First-principles data

cubic ordered Mg₀.₅Cd₀.₅Sc (Fm3̄m, cubic) by GGA-PBEsol → formation energy from the elements -0.2 eV atom⁻¹
wurtzite zinc telluride, (112̄0) biaxial strain, ε = +3% by DD-RSH-CAM → theoretical minimum direct band gap 2.049 eV; vs measured: ZnTe (P63mc): band gap = 2.3 eV (nanostructure, micro-photoluminescence of single nanowires at room temperature)
cubic Sc₂GeSe₄ (Fd3̄m, cubic) by GGA-PBEsol (remark: doubtful) → static k value 25
tetragonal SrAg₂S₂ (I4/mmm, tetragonal) by GGA-PBEsol → cell volume per atom 20 Å3/atom